BaSrYNbO6 [P-1, no. 2] by HSE → calculated band gap 4.72 eV
CuZnRhO4 [Imma, no. 74] by HSE → calculated band gap 0.05 eV
MAX-phase Ti2GeC by HSE → calculated band gap 0.00 eV [experiment: band gap = 0 eV (a metal, no gap)]
AgCuO2 [P2/m, no. 10] by HSE → calculated band gap 0.53 eV
potassium ozonide (KO3) [I4/mcm, no. 140] by HSE → calculated band gap 3.36 eV
Pt3Bi2Se2 [I213, no. 199] by r²SCAN → calculated band gap 0.00 eV
Cs3HgMn2Cl9 [R-3m, no. 166] by HSE → calculated band gap 3.80 eV
tetradymite-type Bi2TeSe2 by GW (G₀W₀@r²SCAN) → calculated band gap 1.16 eV [experiment: Bi2TeSe2 (alloy, R-3m): band gap = 0.25 eV (ARPES at 10-80 K)]
Mn5Fe [Cmmm, no. 65] by r²SCAN → calculated band gap 0.00 eV
Li3ZrV2S6 [C2/m, no. 12] by HSE → calculated band gap 1.12 eV
TiBrCl [Pmn21, no. 31] by HSE → calculated band gap 2.64 eV
Ba3Bi2ZnO9 [P-3m1] by HSE → calculated band gap 0.00 eV